When Al8SiO14 (space group Pmc21) is calculated with Boltzmann equation in r2SCAN, the proportion of κL due to wave-like phonon tunnelling at 300 K (Boltzmann equation, r2SCAN) is 4.00 % and the mean relative spectral width of the phonon modes at 300 K from Boltzmann transport theory at the r²SCAN level is 0.90 %. We ran r2SCAN+D4 on Bi8Te3 (space group R-3m) and found that its volumetric mass density is 8.75 g cm⁻³, its energy relative to competing phases is 6 meV/atom and its D(EF) is 0.05 per eV per atom. We ran r2SCAN+rVV10 on HfTeS (space group P3m1) and found that its G is 22 GPa and its Young's modulus E is 54 GPa. We ran r2SCAN meta-GGA on the (10-10) surface of YHfCoAs2 (space group P63mc) (no spin) and found that its E_surf is 1.58 J/m². We ran HSE06 hybrid DFT on KAs (space group P2_12_12_1) and found that its calculated energy gap is 1.33 eV. We ran r2SCAN meta-GGA on the Zr4AlGe(332) surface (space group I422) and found that its E_surf is 1.95 J/m². We ran r2SCAN meta-GGA on the Mg2Ru3O8(010) surface (space group C2/m) and found that its E_surf is 1.43 J/m². When CdBeS2 (space group I-42d) is calculated with HSE06 with spin-orbit coupling, the calculated energy gap is 3.52 eV. We ran r2SCAN, of the electrons alone, at long wavelengths on AlTaO4 (space group C2/m) and found that its n_max − n_min is 0.087 and its optical index n is 1.910. When Ga5As3Se3 (space group Pmm2) is calculated with r2SCAN+rVV10, the volumetric mass density is 5.17 g cm⁻³, the energy relative to competing phases is 7 meV/atom and the cohesive energy Ec is 3.50 eV per atom. When TiV2O6 (space group Cm) is calculated with HSE06 hybrid DFT (remark: without scattering by spins), the lattice contribution to the a-axis thermal conductivity at 300 K (HSE06 + BTE) is 6.63 W/mK, the lattice thermal conductivity along the b axis at 300 K from the Boltzmann transport equation with HSE06 is 9.87 W/mK, the κL along c at 300 K (HSE06, phonon BTE) is 8.95 W/mK, the Tr(κL)/3 of the isotope-pure crystal at 300 K from the phonon Boltzmann equation with HSE06 is 8.25 W/mK and the lattice thermal conductivity along the most conductive direction at 300 K from the Boltzmann transport equation with HSE06 is 9.87 W/mK. When Mg4TeSe3 (space group R3m) is calculated with Boltzmann equation in r2SCAN+rVV10, the proportion of κL due to wave-like phonon tunnelling at 300 K (Boltzmann equation, r2SCAN) is 1.05 %, the r2SCAN Boltzmann-transport lattice thermal conductivity anisotropy (highest/lowest direction) at 300 K is 1.58, the smallest principal value of the lattice thermal conductivity tensor at 300 K from the Boltzmann transport equation with r²SCAN is 8.29 W/mK, the mean relative spectral width of the phonon modes at 300 K from Boltzmann transport theory at the r²SCAN level is 0.76 % and the direction-averaged lattice thermal conductivity κL at 300 K from dispersion-corrected r2SCAN is 11.5 W/mK. We ran Eliashberg theory (on r2SCAN's linear response, with PBEsol's spin-orbit correction) on Li4MgHg3 (space group Immm) and found that its λ⟨ω²⟩ (r2SCAN, with any SOC correction) is 152 meV² and its logarithmic average phonon frequency ω_log in r2SCAN, including any spin-orbit correction is 8.0 meV. We ran DFT-LDA on orthoenstatite-type MgGeO3 and found that its total magnetic moment per atom is 0.00 μB per atom. We ran G₀W₀@r2SCAN on BaSb8 (space group P-1) and found that its onset energy of fast electron-initiated impact ionization (G0W0) is 3.26 eV, its calculated G0W0 band gap used for the impact ionization rates is 0.53 eV, its hole energy at the onset of rapid impact ionization from G₀W₀ is 2.8 eV and its G0W0 electron lifetime at 15 eV above the CBM is 0.42 fs. We ran r2SCAN+rVV10 on the Ga5GeAs3Te(03-1) surface (space group P1) and found that its E_surf is 0.81 J/m². We ran r2SCAN meta-GGA on the Sr2PdAl2(111) surface (space group C2/c) and found that its E_surf is 0.80 J/m². We ran r2SCAN meta-GGA on B2 TiCo (space group Pm-3m) and found that its compression modulus is 160 GPa. Measurements on it find a bulk modulus of 154 GPa. We ran HSE06 hybrid DFT on ordered CuInSe0.5S1.5 (space group C2) and found that its calculated energy gap is 1.12 eV. In the lab, CuInSe0.5S1.5 (alloy, I-42d) shows a band gap of 1.33 eV (film, 295 K, optical transmission). When the (101) surface of Ca2PtO4 (space group Pbam) is calculated with r2SCAN meta-GGA, the E_surf is 1.55 J/m². We ran r2SCAN meta-GGA on CaHo2ZrN4 (space group Fmm2) and found that its clamped-ion dielectric permittivity ε(∞) is 8.19, its minimum optical phonon frequency at q = 0 is 130 cm⁻¹, its highest Γ-point phonon frequency including LO–TO splitting is 604 cm⁻¹ and its mean polar phonon frequency is 243 cm⁻¹. We ran r2SCAN meta-GGA on AlV4S8 (space group F-43m) and found that its volumetric mass density is 3.54 g cm⁻³, its energy relative to competing phases is -7 meV/atom, its cohesive energy Ec is 4.74 eV per atom and its D(EF) is 0.22 per eV per atom. We ran r2SCAN meta-GGA on the (21-3) face of bismite (Bi2O3) and found that its E_surf is 0.42 J/m². We ran r2SCAN meta-GGA on Hf3Cu4Ga4 (space group Immm) and found that its volumetric mass density is 10.46 g cm⁻³, its energy relative to competing phases is 3 meV/atom, its cohesive energy Ec is 4.59 eV per atom and its D(EF) is 0.29 per eV per atom.